Q: What does DFT (PBEsol) give for BeMg₃Te₄ (space group I4̄2m)?
A: The C13 is 34.44 GPa, the C33 is 54.00 GPa, the C44 is 20.79 GPa, the Hill-averaged Poisson ratio is 0.332, the longitudinal wave velocity of the polycrystalline aggregate is 3.901 km s⁻¹ and the S-wave velocity of the polycrystalline material is 1.958 km s⁻¹.

Q: What does DFT (PBEsol) give for Ga2AlBAs4 (space group P-42m)?
A: The C13 is 57.57 GPa, the C33 is 123.9 GPa, the C44 is 63.47 GPa, the Hill-averaged Poisson ratio is 0.243, the Vickers hardness H_V from an empirical formula is 7.682 GPa and the longitudinal wave velocity of the polycrystalline aggregate is 5.534 km s⁻¹.

Task: estimate the DFT (PBEsol) result for Mn₂FeMoO₆ (space group R3) (remark: doubtful).
Answer: C13 133.4 GPa, C33 261.3 GPa, C44 40.35 GPa, largest local magnetic moment (spin contribution) 3.440 μ_B, Hill-averaged Poisson ratio 0.400 and longitudinal wave velocity of the polycrystalline aggregate 5.874 km s⁻¹
As measured, Mn2FeMoO6 (R3) has an ordered moment of 3.8 μB (for Mn, 10 K, powder neutron diffraction).

Task: estimate the HSE12 result for CsAg₂ScP₂O₈ (space group P3̄m1).
Answer: C13 53.77 GPa, C33 94.39 GPa, C44 45.51 GPa, Hill-averaged Poisson ratio 0.282, longitudinal wave velocity of the polycrystalline aggregate 5.265 km s⁻¹ and S-wave velocity of the polycrystalline material 2.900 km s⁻¹

Task: estimate the rVV10 result for Rh₄S₃OCl₄ (space group P3m1).
Answer: C13 22.41 GPa, C33 36.56 GPa, C44 9.29 GPa and Hill-averaged Poisson ratio 0.289

Task: estimate the DFT (PBEsol) result for MgAgZn (space group I4mm).
Answer: C13 61.05 GPa, C33 101.4 GPa, C44 60.27 GPa, Drude ħω_p (rms average over x, y and z) 7.710 eV, basal-plane Drude plasma energy ħω_p 8.132 eV and c-axis Drude plasma frequency 6.786 eV

Q: What does DFT (PBEsol) give for Fr₂NbSeCl₅ (space group I4mm)?
A: The C13 is 7.80 GPa, the C33 is 14.96 GPa, the C44 is 5.89 GPa, the Hill-averaged Poisson ratio is 0.290, the longitudinal wave velocity of the polycrystalline aggregate is 1.985 km s⁻¹ and the S-wave velocity of the polycrystalline material is 1.079 km s⁻¹.

Q: What does PBEsol+D3 give for CsRb2BiF6 (space group R3)?
A: The C13 is 23.16 GPa, the C33 is 27.28 GPa, the C44 is 8.29 GPa, the Hill-averaged Poisson ratio is 0.374, the longitudinal wave velocity of the polycrystalline aggregate is 2.924 km s⁻¹ and the S-wave velocity of the polycrystalline material is 1.313 km s⁻¹.

Task: estimate the DFT (PBEsol) result for Cu₂InMnSe₄ (space group I4̄2m).
Answer: C13 58.20 GPa, C33 80.52 GPa, C44 20.53 GPa, largest local magnetic moment (spin contribution) 3.792 μ_B, Hill-averaged Poisson ratio 0.391 and longitudinal wave velocity of the polycrystalline aggregate 3.905 km s⁻¹

Task: estimate the DFT (PBEsol) result for V2AuC (space group R3m).
Answer: C13 142.4 GPa, C33 356.6 GPa, C44 72.86 GPa, Drude ħω_p (rms average over x, y and z) 3.856 eV, basal-plane Drude plasma energy ħω_p 4.071 eV and c-axis Drude plasma frequency 3.385 eV

Q: What does hybrid DFT (HSE06) give for NiCuAl₂ (space group P4/mmm)?
A: The C13 is 123.4 GPa, the C33 is 198.3 GPa, the C44 is 115.3 GPa, the Hill-averaged Poisson ratio is 0.295, the longitudinal wave velocity of the polycrystalline aggregate is 6.397 km s⁻¹ and the S-wave velocity of the polycrystalline material is 3.451 km s⁻¹.

Q: What does DFT (PBEsol) give for Lu₂AgC (space group R3̄m)?
A: The C13 is 67.84 GPa, the C33 is 119.3 GPa, the C44 is 41.10 GPa, the Drude ħω_p (rms average over x, y and z) is 3.982 eV, the basal-plane Drude plasma energy ħω_p is 4.265 eV and the c-axis Drude plasma frequency is 3.343 eV.

Q: What does DFT (LDA) give for Sc₂AsPO₆ (space group R3m)?
A: The C13 is 67.95 GPa, the C33 is 92.45 GPa, the C44 is 24.09 GPa, the Hill-averaged Poisson ratio is 0.364, the longitudinal wave velocity of the polycrystalline aggregate is 6.295 km s⁻¹ and the S-wave velocity of the polycrystalline material is 2.913 km s⁻¹.

Task: estimate the DFT (PBEsol) result for MgCdZn3S5 (space group R3m).
Answer: C13 45.12 GPa, C33 127.3 GPa, C44 19.43 GPa, Hill-averaged Poisson ratio 0.340, longitudinal wave velocity of the polycrystalline aggregate 5.109 km s⁻¹ and S-wave velocity of the polycrystalline material 2.517 km s⁻¹

Q: What does DFT (PBEsol) give for YScIn₂N₄ (space group R3̄m)?
A: The C13 is 98.36 GPa, the C33 is 328.7 GPa, the C44 is 75.89 GPa, the Hill-averaged Poisson ratio is 0.278, the longitudinal wave velocity of the polycrystalline aggregate is 6.705 km s⁻¹ and the S-wave velocity of the polycrystalline material is 3.720 km s⁻¹.

Task: estimate the DFT (PBEsol) result for Sr₄TeSe₃ (space group P4/mmm).
Answer: C13 13.31 GPa, C33 100.5 GPa, C44 19.15 GPa, Hill-averaged Poisson ratio 0.237, longitudinal wave velocity of the polycrystalline aggregate 4.058 km s⁻¹ and S-wave velocity of the polycrystalline material 2.381 km s⁻¹

Task: estimate the DFT (r2SCAN) result for Ba₂TlVO₆ (space group I4/m) (remark: doubtful).
Answer: C13 99.71 GPa, C33 235.2 GPa, C44 69.70 GPa, Hill-averaged Poisson ratio 0.294, longitudinal wave velocity of the polycrystalline aggregate 5.645 km s⁻¹ and S-wave velocity of the polycrystalline material 3.047 km s⁻¹

Task: estimate the DFT (PBEsol) result for ZrNi2Cu (space group I4/mmm).
Answer: C13 140.9 GPa, C33 249.5 GPa, C44 86.07 GPa, Drude ħω_p (rms average over x, y and z) 4.383 eV, basal-plane Drude plasma energy ħω_p 4.464 eV and c-axis Drude plasma frequency 4.214 eV

Task: estimate the DFT (LDA) result for MoNiCu₂ (space group P4mm).
Answer: C13 198.6 GPa, C33 300.1 GPa, C44 149.4 GPa, Hill-averaged Poisson ratio 0.323, longitudinal wave velocity of the polycrystalline aggregate 6.004 km s⁻¹ and S-wave velocity of the polycrystalline material 3.068 km s⁻¹

Task: estimate the DFT (PBEsol) result for InAl₃As₂Sb₂ (space group R3m).
Answer: C13 31.91 GPa, C33 110.8 GPa, C44 26.67 GPa, Hill-averaged Poisson ratio 0.277, Vickers hardness H_V from an empirical formula 4.564 GPa and longitudinal wave velocity of the polycrystalline aggregate 4.673 km s⁻¹

Q: What does DFT (LDA) give for HgHfI6 (space group R-3)?
A: The C13 is 21.98 GPa, the C33 is 55.22 GPa, the C44 is 12.53 GPa, the Hill-averaged Poisson ratio is 0.314, the longitudinal wave velocity of the polycrystalline aggregate is 2.722 km s⁻¹ and the S-wave velocity of the polycrystalline material is 1.417 km s⁻¹.

Q: What does DFT (PBEsol) give for Ge₅SiN₈ (space group R3̄m)?
A: The C13 is 83.86 GPa, the C33 is 561.5 GPa, the C44 is 155.8 GPa, the Hill-averaged Poisson ratio is 0.206, the Vickers hardness H_V from an empirical formula is 26.98 GPa and the longitudinal wave velocity of the polycrystalline aggregate is 8.839 km s⁻¹.

Task: estimate the DFT (PBEsol) result for Ti₂Rh₂SbAs (space group P4̄m2).
Answer: C13 131.2 GPa, C33 229.8 GPa, C44 68.91 GPa, Hill-averaged Poisson ratio 0.336, longitudinal wave velocity of the polycrystalline aggregate 5.572 km s⁻¹ and S-wave velocity of the polycrystalline material 2.770 km s⁻¹

Task: estimate the DFT (PBEsol) result for HfZrCdAg (space group P4mm).
Answer: C13 98.95 GPa, C33 131.4 GPa, C44 71.51 GPa, Drude ħω_p (rms average over x, y and z) 4.062 eV, basal-plane Drude plasma energy ħω_p 3.986 eV and c-axis Drude plasma frequency 4.210 eV